First-principles data

With r²SCAN+D3(BJ)-ATM, we obtain for Cs5F4Cl in C2/m a min. optical phonon freq. at Γ (imag. as negative) of 35.33 cm⁻¹, an average high-frequency dielectric constant of 2.330 and a static refractive index n(0) averaged over directions of 1.526.
With HSE12s, we obtain for SrCuSi (strontium copper silicide) in P4/nmm a DOS near EF (about ±0.2 eV) of 0.394 states/eV per atom.
With DFT (r2SCAN), we obtain for CaSnSi2O7 in C2 a min. optical phonon freq. at Γ (imag. as negative) of 85.65 cm⁻¹, an average high-frequency dielectric constant of 3.041 and a static refractive index n(0) averaged over directions of 1.744.
With DFT (PBEsol), we obtain for In4AlN4Sb in R3m (remark: without LO-TO splitting) a highest-frequency Γ mode without LO–TO splitting of 736 cm⁻¹.
Calculations on CdInAlSe3Te in P1 with DFT (PBEsol) (remark: doubtful) yield an average high-frequency dielectric constant of 7.955 and a static refractive index n(0) averaged over directions of 2.821.
Calculations on SbGaPAs in R3m with DFT (r2SCAN) yield an average volume per atom of 28 A^3/atom.
Calculations on Ca2ZnAl in Cmcm with hybrid DFT (HSE06) yield a calculated band gap of 0.0 eV.
With rev-vdW-DF2, we obtain for intermetallic La2YMg in Pmmm an average volume per atom of 32 A^3/atom.
Calculations on intermetallic LaScPt2Zn in I-4m2 with HSEsol (remark: without LO-TO splitting) yield a highest-frequency Γ mode without LO–TO splitting of 245 cm⁻¹.
With r²SCAN+SOC, we obtain for TaSiP in P4/nmm an average volume per atom of 15 A^3/atom.
With DFT (r2SCAN), we obtain for Mg2CdZnSe4 (magnesium cadmium zinc selenide) in P-4m2 (+2% biaxial strain in (110), no Poisson relaxation) a total energy per atom referenced to zero strain of 7.143 meV atom⁻¹ and an average in-plane normal stress (+ tensile, − compressive) of 2.111 GPa.
Calculations on intermetallic SrNiCu2 in R3m with hybrid DFT (HSE06) yield a DOS near EF (about ±0.2 eV) of 0.344 states/eV per atom and a mean carrier speed at the Fermi energy of 7.088 10⁵ m/s.
Calculations on Sb4Se4BrCl3 in P3m1 (-2.4% uniaxial strain along [1-100]) with rVV10 yield an average volume per atom of 29 A^3/atom.
Calculations on CsTcF6 (cesium technetium fluoride) in Fm-3m with SevenNet-0 (machine-learned potential) yield a ΔHf of -2.3 eV per atom.
Calculations on ZrTaNb2Ge2 (zirconium tantalum niobium germanide) in P4mm with r²SCAN-L yield an average volume per atom of 18 A^3/atom.
With DFT (r2SCAN), we obtain for Ca2MgNSb in P4/mmm an average volume per atom of 21 A^3/atom.
Calculations on Sr2AsCl in R-3m with SevenNet-l3i5 (machine-learned potential) yield a compression modulus of 31 GPa.
Calculations on intermetallic HgSnBi2 in I-42d with optB86b-vdW (remark: doubtful: it includes the strain energy of another functional's geometry) yield a ΔHf of 0.2 eV per atom.
Calculations on YLuVAsO8 in I-4m2 with DFT (PBEsol) yield a ΔHf of -2.7 eV per atom.
With r²SCAN-L, we obtain for Cs5HBr4 in C2/m a calculated band gap of 3.5 eV.
With MS0, we obtain for intermetallic Rb2LiBi in Cmcm a calculated band gap of 0.7 eV.
Calculations on Sn2S2SeTe in P3m1 with rVV10 yield a compression modulus of 32 GPa.
Calculations on LaAgO (lanthanum silver oxide) in P4/nmm with hybrid DFT (HSE06) (remark: without LO-TO splitting) yield a highest-frequency Γ mode without LO–TO splitting of 443 cm⁻¹.
With WC, we obtain for RbLi2Sb in R-3m a ΔHf of -0.6 eV per atom.
Calculations on BaLuPd2P2 (barium lutetium palladium phosphide) in P-3m1 with DFT (PBEsol) yield an elastic tensor component C33 of 130.8 GPa, an elastic tensor component C44 of 38.23 GPa, a direction-averaged Drude plasma frequency of 3.761 eV, a Drude ħω_p (ab-plane component) of 4.586 eV, a c-axis Drude plasma frequency of 0.616 eV and a (ρλ)_avg over directions of 25.14 10⁻¹⁶ Ω m².
Calculations on InAl7N5As3 in Pm with DFT (PBEsol) yield a compression modulus of 111 GPa.
With DFT (PBEsol), we obtain for ordered Ga0.25Al0.75N in P-43m ((111)-plane biaxial strain: -0.75%) a calculated lowest direct band-gap energy E_dir of 3.278 eV. In the lab, Ga0.25Al0.75N (alloy, P63mc) shows a band gap of 5.2 eV (film, doped, 295 K, photoluminescence).
Calculations on silicon disulfide (SiS2) in Ibam (P = 6 GPa) with SCAN+rVV10 yield an average volume per atom of 20 A^3/atom. Measurements on SiS2 (I-42d) at ambient pressure find a volume of 21.34 Å³/atom (diffraction).
With HISS+SOC, we obtain for Ba3BeN2S in P4/mmm an electron effective mass of 0.45 m_e.
With DFT (r2SCAN), we obtain for Ba2AgAs (barium silver arsenide) in R-3m an electron effective mass of 0.34 m_e.
With DFT (PBEsol), we obtain for K2V2Br5Cl in Amm2 (at the lattice parameters of Rb2V2Br5Cl) a maximum local spin moment of 2.519 μ_B.
With DFT (r2SCAN), we obtain for HfVSi2C4 in P3m1 a DOS near EF (about ±0.2 eV) of 0.262 states/eV per atom.